Simulation summary

formula & space group & system & theory & remark & computed band gap [eV] & experiment \\
\hline
hexagonal MoNi5 & P-62m & - & DFT-r2SCAN & - & 0.00 & - \\
rock-salt GeC & Fm-3m & - & DFT-HSE06 & - & 0.00 & - \\
triclinic C6H6N2O2Te & P-1 & P = 1 GPa & DSH & - & 3.96 & - \\
cubic Sr2UCdO6 & Fm-3m & - & PBE0-1/3 & - & 5.39 & - \\
andalusite (Al2SiO5) & - & under +1.8% shear between [100] and [001] & DFT-r2SCAN & - & 5.65 & unstrained Al2SiO5 (andalusite, Pnnm): band gap 9.2 eV (300 K, normal-incidence specular reflectance) \\
NiAs-type PtSn & P6_3/mmc & +2.25% (11-20) biaxial strain, out-of-plane dimension fixed & BLYP & - & 0.00 & unstrained PtSn (B8_1, P63/mmc): band gap 0 eV (a metal, no gap) \\
rhombohedral Au6In5Bi & R32 & - & DFT-HSE06 & - & 0.00 & - \\
orthorhombic Hf2ZnAl & Amm2 & - & DFT-HSE06 & - & 0.00 & - \\
tetragonal Ba2UCuO6 & I4/mmm & - & CAM-B3LYP & - & 6.38 & - \\
rhombohedral Li3AuCl4 & R3m & - & DFT-r2SCAN & - & 2.13 & - \\
tetragonal Ta5Mn3 & P4/mmm & - & TM & - & 0.00 & - \\
MnAl2GeO6 & R3 & on the lattice of MnAl2SnO6 & evGW0@r2SCAN & - & 4.41 & - \\
cubic Na3VTe4 & P-43m & constrained to the Ag3VTe4 lattice & DFT-HSE06 & - & 1.56 & - \\
tetragonal Co2Pt2Ni3Al7 & P4/mmm & +2% (001) biaxial strain, out-of-plane dimension fixed & DFT-HSE06 & - & 0.00 & - \\
cubic Co3Ga & Pm-3m & -1% (001) biaxial strain & WC & - & 0.00 & - \\
orthorhombic Nb3HfO8 & Pmmm & -1% [100] uniaxial strain & DFT-PBEsol & - & 0.00 & - \\
cubic perovskite RbMgF3 & Pm-3m & - & DFT-PBEsol & - & 7.15 & - \\
hcp Ar & P63/mmc & at 1 GPa & HSE06+D3 & - & 10.43 & Ar (solid, Fm-3m) at ambient pressure: band gap 14.16 eV \\
orthorhombic Sr3Au6Zn3AlGa2 & F222 & -1% (010) biaxial strain & DFT-PBEsol & - & 0.00 & - \\
tetragonal Mg5NiIn & P4/mmm & +1.5% (001) biaxial strain, out-of-plane dimension fixed & DFT-r2SCAN & - & 0.00 & - \\
Ca2Au2Cd3 & C2/m & - & DFT-PBEsol & - & 0.00 & - \\
hexagonal ZrCo6Si6 & P6/mmm & - & PBEsol+SOC & - & 0.00 & - \\
orthorhombic BaMgF4 & Cmcm & - & B1WC & - & 9.03 & BaMgF4 (Cmc21): optical gap 9.5 eV (absorption onset from transmission and excitation spectra) \\
orthorhombic BTe & Fmm2 & under +2.25% shear between [010] and [100] & M08-HX & doubtful: the k-points may have missed a band edge, or a crossing of bands & 3.83 & - \\